DFT results

HfNb5 [C2/m], -1.5% [100] uniaxial strain
functional: PET-OMat-S (machine-learned potential)
remark: without LO-TO splitting
highest optical phonon frequency at Γ: 189 cm^-1

WTa2SiC4 [P3m1], -0.8% (0001) biaxial strain
functional: r2SCAN meta-GGA
remark: without LO-TO splitting
highest optical phonon frequency at Γ: 743 cm^-1

Mo2VNb5 [C2]
functional: r2SCAN meta-GGA
remark: without LO-TO splitting
highest optical phonon frequency at Γ: 244 cm^-1

B8 BaO
functional: DFT (PBEsol)
remark: without LO-TO splitting
highest optical phonon frequency at Γ: 427 cm^-1
lab value: BaO (Fm-3m): highest zone-centre phonon = 146 cm⁻¹ (infrared TO mode)

MgN6 [Fddd]
functional: r2SCAN meta-GGA
remark: without LO-TO splitting
highest optical phonon frequency at Γ: 2261 cm^-1

PdIrO4 [Cmmm]
functional: SevenNet-0 (machine-learned potential)
remark: without LO-TO splitting
highest optical phonon frequency at Γ: 660 cm^-1

In4S2Te3Se [P1], +2% (010) biaxial strain
functional: SevenNet-0 (machine-learned potential)
remark: without LO-TO splitting
highest optical phonon frequency at Γ: 293 cm^-1

AlGaSe2 [P-6m2]
functional: HSE06+D3
remark: without LO-TO splitting
highest optical phonon frequency at Γ: 466 cm^-1

AlGaPAs [R3m], -2% [0001] uniaxial strain
functional: HSE06 hybrid DFT
remark: without LO-TO splitting
highest optical phonon frequency at Γ: 446 cm^-1

Zn3Hg2S2Te3 [R3m], +1% (10-10) biaxial strain
functional: r2SCAN meta-GGA
remark: without LO-TO splitting
highest optical phonon frequency at Γ: 312 cm^-1

Nb2SrSi2C [P4/mmm]
functional: HSE06 hybrid DFT
remark: without LO-TO splitting
highest optical phonon frequency at Γ: 623 cm^-1

SnGeO4 [Cmmm]
functional: DFT-LDA
remark: without LO-TO splitting
highest optical phonon frequency at Γ: 797 cm^-1

Cd4ZnS4Se [R3m], +3.6% biaxial strain in the (0001) plane
functional: r2SCAN meta-GGA
remark: without LO-TO splitting
highest optical phonon frequency at Γ: 310 cm^-1

ZnGeSb [P-3m1]
functional: DFT (PBEsol)
remark: without LO-TO splitting
highest optical phonon frequency at Γ: 228 cm^-1

Zr3S2Se4 [R3], +2% uniaxial strain along [0001], other dimensions held
functional: rVV10
remark: without LO-TO splitting
highest optical phonon frequency at Γ: 288 cm^-1

YHBrI [P63mc]
functional: vdW-DF
remark: without LO-TO splitting
highest optical phonon frequency at Γ: 933 cm^-1

In2BN2P [Imm2]
functional: PET-OMat-S (machine-learned potential)
remark: without LO-TO splitting
highest optical phonon frequency at Γ: 873 cm^-1

Ti2ZrLuP2 [I4mm], (001) plane strained biaxially by +1.5%, remaining dimensions unchanged
functional: MACE-MPA-0 (machine-learned potential)
remark: without LO-TO splitting
highest optical phonon frequency at Γ: 311 cm^-1

PbSnAu2Ag2O4 [C2], -0.5% (001) biaxial strain
functional: r2SCAN meta-GGA
remark: without LO-TO splitting
highest optical phonon frequency at Γ: 554 cm^-1

PdGe [P213], under 5 GPa
functional: r2SCAN meta-GGA
remark: without LO-TO splitting
highest optical phonon frequency at Γ: 185 cm^-1

CdZn3S2Se2 [Amm2]
functional: r2SCAN meta-GGA
remark: without LO-TO splitting
highest optical phonon frequency at Γ: 303 cm^-1

Cu2SiS3 [Imm2]
functional: DFT (PBEsol)
remark: without LO-TO splitting
highest optical phonon frequency at Γ: 545 cm^-1

SrAgSeCl [P4/nmm]
functional: r2SCAN meta-GGA
remark: without LO-TO splitting
highest optical phonon frequency at Γ: 259 cm^-1

NiPdO2 [R-3m]
functional: WC
remark: without LO-TO splitting
highest optical phonon frequency at Γ: 633 cm^-1